Simulation summary

r2SCAN+rVV10 gives F-43m GaP(110)/P2/c GdTaO<sub>4</sub>(010), fit 2 a W<sub>sep</sub> of 0.561 J/m², a shortest interatomic distance across the interface of 2.05 angstrom and an interface dipole (ID) of 0.827 eV. r2SCAN+rVV10 predicts that Fm-3m Ag(111)/P6<sub>3</sub>/mmc BN(0001) has a shortest interatomic distance across the interface of 3.36 angstrom and an interface dipole (ID) of 0.904 eV. r²SCAN gives Ta<sub>3</sub>N (Fddd, No. 70) a magnetization M of 0.00 μB per atom. r²SCAN predicts that Zr<sub>8</sub>Te (P-6m2, No. 187) has a bulk modulus K of 97 GPa. HSE06 gives tellurium(VI) oxide (TeO<sub>3</sub>) (P4<sub>2</sub>/mnm, No. 136) a computed min. direct gap of 2.42 eV and a computed E<sub>g</sub>^SOC of 2.42 eV. Measurements on TeO3 (R-3c) find a band gap of 3.1 eV (reanalysis of a published diffuse reflectance spectrum). r2SCAN+rVV10 gives Pnma GdAlO3(110) on Cmce Bi2TeO6(110) a W<sub>sep</sub> of 2.38 J/m², a shortest interatomic distance across the interface of 1.89 angstrom and an interface dipole (ID) of -0.293 eV. LDA against the same mixture relaxed again gives YCuO3 (Pbcm) (compare: mixture) a LDA energy relative to the mixture of competing phases of 9 meV per atom. r2SCAN+rVV10 gives Fm-3m KF(100)/R-3m RbNdS<sub>2</sub>(0001), fit 2 a W<sub>sep</sub> of 0.196 J/m², a shortest interatomic distance across the interface of 2.74 angstrom and an interface dipole (ID) of 0.551 eV. r2SCAN+rVV10 gives Pm-3m PrB6(111) on P-3m1 MgBr2(0001) a shortest interatomic distance across the interface of 3.27 angstrom and an interface dipole (ID) of 0.376 eV. r2SCAN+rVV10 gives P-6m2 WC(10-11)/Pnma PdGe(011) a W<sub>sep</sub> of 2.85 J/m², a shortest interatomic distance across the interface of 2.26 angstrom and a contact potential difference of -0.474 eV. r2SCAN+rVV10 predicts that I4/mmm ZrH2(101) on Fm-3m LiF(100) (remark: this method failed a lab check: work of separation) has a W<sub>sep</sub> of 0.446 J/m². r2SCAN+rVV10 with HSE06 band edges predicts that Fd-3m ZnGa<sub>2</sub>O<sub>4</sub>(110) on F-43m GaAs(110) has a valence band offset E<sub>v</sub>(film) − E<sub>v</sub>(substrate) of -3.28 eV and a conduction band offset E<sub>c</sub>(film) − E<sub>c</sub>(substrate) of -0.165 eV. r2SCAN+rVV10 predicts that Fm-3m Rb<sub>2</sub>Te(111)/R-3m Th<sub>3</sub>N<sub>4</sub>(0001) has a W<sub>sep</sub> of 0.279 J/m², a shortest interatomic distance across the interface of 2.90 angstrom and an interface dipole (ID) of -1.67 eV. r2SCAN+rVV10 with HSE06 band edges gives P2<sub>1</sub>/c BaO<sub>2</sub>H<sub>2</sub>(10-1) covered by Cmcm HfGe<sub>2</sub>(001) (remark: this method failed a lab check: a barrier's change between two metals on one substrate) a Schottky barrier height for electrons of 2.59 eV and a Schottky barrier height for holes of 3.88 eV. r2SCAN+rVV10 with HSE06 band edges gives P4/nmm LaOCl(001) on I-42m Cu<sub>2</sub>CdGeSe<sub>4</sub>(001) a valence band offset E<sub>v</sub>(film) − E<sub>v</sub>(substrate) of -2.74 eV and a conduction band offset E<sub>c</sub>(film) − E<sub>c</sub>(substrate) of 2.04 eV. r2SCAN+rVV10 with HSE06 band edges gives Pm-3m KTaO<sub>3</sub>(110) covered by Pnma PdSi(101), fit 2 (remark: this method failed a lab check: a barrier's change between two metals on one substrate) a Schottky barrier height for electrons of -0.220 eV and a Schottky barrier height for holes of 3.65 eV. HSE06 with spin–orbit coupling gives In0.1875Al0.125Ga0.6875As/Al0.125Ga0.875As0.6875Sb0.3125 on GaAs(001) a conduction band offset E<sub>c</sub>(second layer) − E<sub>c</sub>(first layer) of 0.229 eV, a valence band offset E<sub>v</sub>(first layer) − E<sub>v</sub>(second layer) of -0.403 eV, a computed bandgap of the first layer of 1.23 eV and a computed bandgap of the second layer of 1.06 eV. r2SCAN+rVV10 predicts that P4<sub>2</sub>/mnm RuO<sub>2</sub>(101)/F-43m InP(110) has a shortest interatomic distance across the interface of 1.64 angstrom and an interface dipole (ID) of 0.598 eV. HSE06 with spin–orbit coupling predicts that an In<sub>0.375</sub>Al<sub>0.5</sub>Ga<sub>0.125</sub>N/Al<sub>0.9375</sub>In<sub>0.0625</sub>N heterostructure, coherently strained to (0001)-oriented GaN has a conduction band offset E<sub>c</sub>(second layer) − E<sub>c</sub>(first layer) of 1.53 eV and a computed bandgap of the second layer of 4.72 eV. r²SCAN predicts that the (041) surface of ErIrB4 (Pbam) has a work function φ of 4.21 eV. r2SCAN+rVV10 predicts that C2/m Ni<sub>3</sub>Sn<sub>4</sub>(001)/Fm-3m CaS(100) has a shortest interatomic distance across the interface of 2.37 angstrom and an interface dipole (ID) of 1.33 eV. HSE06 with spin–orbit coupling predicts that Zn0.75Mg0.25Se/In0.3125Al0.6875P on GaAs0.6875P0.3125(110) has a valence band offset E<sub>v</sub>(first layer) − E<sub>v</sub>(second layer) of -0.293 eV, a computed bandgap of the first layer of 2.54 eV and a computed bandgap of the second layer of 2.18 eV. r2SCAN+rVV10 predicts that R-3c GaF3(10-14) on F-43m SiGe(110) has a W<sub>sep</sub> of 1.39 J/m², a shortest interatomic distance across the interface of 1.66 angstrom and an interface dipole (ID) of 1.44 eV. r2SCAN+rVV10 predicts that Fm-3m LiI(100)/F-43m TiCoSb(100) has a W<sub>sep</sub> of 1.19 J/m², a shortest interatomic distance across the interface of 2.68 angstrom and an interface dipole (ID) of -1.12 eV. HSE06 with r2SCAN's spin-orbit shift predicts that the 2D heterostructure WS<sub>2</sub>/PtTeS has a computed bandgap of the bottom layer of 1.23 eV and a computed bandgap of the top layer of 2.04 eV. r2SCAN with HSE06 band edges predicts that a Hf<sub>3</sub>Si<sub>2</sub> contact to Ga<sub>2</sub>AsSb(110) (remark: this method failed a lab check: a barrier's change between two contacts on one III–V crystal; this method failed a lab check: a barrier's change between two nitrides or other such compounds on Si or Ge) has a Schottky barrier height for electrons of 0.0957 eV and a Schottky barrier height for holes of 0.316 eV. r2SCAN+rVV10 predicts that Pm-3m KMgF<sub>3</sub>(110)/F-43m GaAs(110), fit 2 has a W<sub>sep</sub> of 0.774 J/m², a shortest interatomic distance across the interface of 2.06 angstrom and an interface dipole (ID) of -1.46 eV. r2SCAN+rVV10 predicts that R-3m RbHoS<sub>2</sub>(0001)/P-3m1 Pd<sub>3</sub>P<sub>2</sub>S<sub>8</sub>(0001) has a W<sub>sep</sub> of 0.385 J/m², a shortest interatomic distance across the interface of 3.33 angstrom and an interface dipole (ID) of -3.38 eV. r2SCAN+rVV10 with HSE06 band edges gives the 2D heterostructure PtO<sub>2</sub>/GaSe a conduction band offset E<sub>c</sub>(top layer) − E<sub>c</sub>(bottom layer) of -1.34 eV. HSE06 with spin–orbit coupling gives Al0.8125Ga0.1875N/In0.125Ga0.875N on GaN(0001) a conduction band offset E<sub>c</sub>(second layer) − E<sub>c</sub>(first layer) of -1.36 eV, a computed bandgap of the first layer of 4.67 eV and a computed bandgap of the second layer of 2.75 eV. r2SCAN+rVV10 with HSE06 band edges gives I-42d CuGaTe2(110) on R3m GeTe(11-20) a valence band offset E<sub>v</sub>(film) − E<sub>v</sub>(substrate) of -0.284 eV and a conduction band offset E<sub>c</sub>(film) − E<sub>c</sub>(substrate) of 0.211 eV. r2SCAN+rVV10 predicts that Fd-3m MgCu<sub>2</sub>(111)/Fm-3m CaSe(100) has a shortest interatomic distance across the interface of 2.46 angstrom and an interface dipole (ID) of 1.51 eV.